DFT results

rVV10 run on Nb4S5Se3 [P3m1] finished: density ρ = 5.010 g/cm^3, mean distance to the closest neighbouring atom = 2.549 Å, lattice constant a = 3.423 Å, lattice parameter c = 25.12 Å, mean distance d_avg of the 6 nearest atoms from the Nb site = 2.556 Å
r2SCAN meta-GGA run on NiCuMo2Ti8 [I4/mmm] finished: density ρ = 6.233 g/cm^3, mean distance to the closest neighbouring atom = 2.673 Å, lattice constant a = 4.424 Å, lattice parameter c = 18.98 Å, mean distance d_avg of the 8 nearest atoms from the Cu site = 2.659 Å
r2SCAN meta-GGA run on SrPbF6 [R-3] finished: density ρ = 6.266 g/cm^3, mean distance to the closest neighbouring atom = 2.154 Å, lattice constant a = 7.171 Å, lattice parameter c = 7.298 Å, mean distance d_avg of the 12 nearest atoms from the Sr site = 2.729 Å
DFT (PBEsol) run on Bi3In2SbTe2 [P1] finished: density ρ = 8.158 g/cm^3, mean distance to the closest neighbouring atom = 2.979 Å, lattice constant a = 4.373 Å, unit-cell edge length b = 7.102 Å, lattice parameter c = 9.266 Å, mean Sb–neighbor distance (6 nearest neighbors) = 3.156 Å
r2SCAN meta-GGA run on Ni3In [Pm-3m], +2% uniaxial strain along [110] finished: density ρ = 9.474 g/cm^3, mean distance to the closest neighbouring atom = 2.612 Å, shortest Ni–X distance (X in the first shell) = 2.612 Å, distance from nickel to the furthest atom in its first coordination sphere = 2.668 Å, mean ε_trans = -0.606 %
r2SCAN meta-GGA run on NaO [P-62m] finished: density ρ = 2.668 g/cm^3, mean distance to the closest neighbouring atom = 1.933 Å, lattice constant a = 6.156 Å, lattice parameter c = 4.435 Å, mean distance d_avg of the 6 nearest atoms from the Na site = 2.366 Å [measured: density = 2.61 g/cm³, a = 6.208, c = 4.46 Å (diffraction)]
r2SCAN meta-GGA run on RhAsSe [P2_13] finished: density ρ = 8.021 g/cm^3, mean distance to the closest neighbouring atom = 2.443 Å, lattice constant a = 5.969 Å, mean distance d_avg of the 4 nearest atoms from the Se site = 2.497 Å [measured: RhAsSe (pyrite type, Pa-3): density = 8.16 g/cm³ (298 K, X-ray density)]
r2SCAN meta-GGA run on GaCoLaCa [F-43m] (remark: not the ground state) finished: density ρ = 5.234 g/cm^3, mean distance to the closest neighbouring atom = 3.165 Å, lattice constant a = 7.309 Å, mean distance d_avg of the 8 nearest atoms from the Co site = 3.165 Å